{"compound": "Zr5Pb3", "space_group": "P63/mcm", "method": "r2SCAN-L", "unit-cell parameter a [Å]": 8.641, "c-axis length [Å]": 5.874, "lab value": "a = 8.53 Å (Mn5Si3 type)"}
{"compound": "AgPd(IO3)3", "space_group": "P-1", "method": "HSE06, corrected for spin-orbit coupling", "remark": "it relaxed far from the starting structure", "calculated band gap Eg [eV]": 3.44}
{"compound": "gray tin (Sn)", "method": "SCAN", "G (polycrystalline average) [GPa]": 22.7, "E (polycrystalline average) [GPa]": 57.9, "isotropic Poisson ratio ν": 0.272, "C11 [GPa]": 63.6, "C12 [GPa]": 31.6, "C13 [GPa]": 31.6, "lab value": "C11 69.1 GPa (α (diamond cubic)), C12 29 GPa (diamond); Sn (I41/amd): shear modulus 18 GPa; Sn (tetragonal, I41/amd): Poisson's ratio 0.33 (298 K); Sn (β, I41/amd): Young's modulus 50 GPa (298 K)"}
{"compound": "karrooite (MgTi₂O₅)", "method": "PBE+D3", "unit-cell parameter a [Å]": 3.731, "unit-cell parameter b [Å]": 9.750, "c-axis length [Å]": 10.034, "lab value": "a = 3.745, b = 9.749, c = 9.991 Å (powder XRD, on the paper's own axes)"}